Calculated properties

* Zn2KRbF6 [P4/mmm]: DFT-PBEsol calculated Eg (direct) 5.200 eV
* 2H-WSSe [P63mc]: DFT-HSE06 calculated band gap 1.30 eV; vs expt.: WSSe (P3m1): optical gap 1.84 eV (film, 1 layer, photoluminescence band centre)